Simulation summary

Within GW (G0W0 from PBE), ordered Zr₀.₂₅Ti₀.₇₅O₂ (space group Cmmm) is found to have a calculated direct band gap of 3.583 eV.
Rb3CsCl3I (space group Pm-3m) (+1% uniaxial strain along [110]) was studied in HSE06@PBE, where its calculated direct band gap equals 5.370 eV.
AlLuO₃ (space group R3c) (biaxially strained by +1.6% in the (0001) plane) was studied in HSE06@PBE, where its calculated direct band gap equals 6.684 eV.
ReSTe (space group F4̄3m) (biaxially strained by -0.75% in the (001) plane) was studied in HSE06@PBE, where its calculated direct band gap equals 1.141 eV.
Bi₃SbSe₃Te₃ (space group R3m) was studied in PBE+D3(BJ), where its calculated direct band gap equals 0.172 eV.
ScCsRb₂F₆ (space group I4/m) was studied in LDA, where its calculated direct band gap equals 6.326 eV.
ordered Hf₀.₂₅Ti₀.₇₅O₂ (space group P2/m) (under biaxial strain of -1.5% in the (001) plane, other dimensions fixed) was studied in LAK, where its calculated direct band gap equals 2.669 eV.
Within PBE, ordered Hf₀.₂₅Zr₀.₂₅Ti₀.₅O₂ (space group Pm) is found to have a calculated direct band gap of 2.175 eV.
Within revPBE, Hf₃SiO₈ (space group Immm) is found to have a calculated direct band gap of 2.630 eV.
Within HSE06@PBE, iridarsenite (IrAs2) (space group P21/c) is found to have a calculated direct band gap of 1.549 eV.
Within GW (G0W0 from PBE), c-ZrO₂ (under 6 GPa) is found to have a calculated direct band gap of 5.237 eV. In experiments on ZrO2 (monoclinic, P21/c) at ambient pressure, the smallest direct gap is 5.3 eV (electron energy loss spectroscopy).
Within HSE06@PBE, ordered InGa₀.₅Al₀.₅O₃ (space group P6̄m2) (biaxially strained by -1.5% in the (0001) plane) is found to have a calculated direct band gap of 3.590 eV.